Simulation summary

## Ag1 Hg1 Pd2 [C2/m], +2% biaxial strain parallel to (010), zero out-of-plane strain
MACE-MPA-0 (machine-learned potential) results
strain-induced change in total energy: 10.36 meV per atom
average in-plane normal stress (+ tensile, − compressive): 4.522 GPa

## bcc zirconium
PBEsol results
lattice parameter a: 3.514 Å
density: 6.981 g/cm3
mean NN distance: 3.043 Å
shortest distance between zirconium and a neighbouring atom: 3.043 Å
observed: a = 3.62 Å (β, bcc), density = 6.44 g/cm³ (β, bcc, high-temperature phase)

## N3 Sc2 Y1 [C2/m], [010] axis strained by +1.5%, remaining dimensions unchanged
PBE results
calculated Eg: 0.00 eV

## TiCuSn [P63mc]
MACE-MPA-0 (machine-learned potential) results
formation energy per atom: -0.22 eV per atom

## orthorhombic LaTiO3 [Pnma], -1.5% biaxial strain in the (001) plane
PBEsol results
strain-induced change in total energy: 4.389 meV per atom
average in-plane normal stress (+ tensile, − compressive): -3.792 GPa

## CsCl-type LiAu [Pm-3m]
PBE results
average volume per atom: 15.4 Å^3/atom

## MgSnN2 [P-4m2]
PBE results
density: 4.978 g/cm3
mean NN distance: 2.099 Å
lattice parameter a: 3.409 Å
c lattice constant: 4.909 Å
mean distance between the magnesium site and the 4 closest atoms: 2.098 Å

## TaV2N3 [I4/mmm]
PET-OMat-S (machine-learned potential) results
remark: without LO-TO splitting
highest phonon wavenumber at q = 0 (without LO–TO splitting): 654 1/cm

## bcc nickel
LDA results
average volume per atom: 10.1 Å^3/atom
observed: Ni (Fm-3m): volume = 10.94 Å³/atom (diffraction)

## Heusler LiAg2In [Fm-3m]
PBE results
average volume per atom: 18.3 Å^3/atom
observed: volume = 17.72 Å³/atom (diffraction)

## Cd6 S3 Se2 Te1 [Cm], ε_[001] = -1.5%, uniaxial
PBEsol results
remark: doubtful: the differences between the cells may be largely numerical noise or rounding
electron band mass: 0.08 m_e

## PbTi2SnO6 [Fm-3m]
SevenNet-0 (machine-learned potential) results
formation energy per atom: -2.27 eV per atom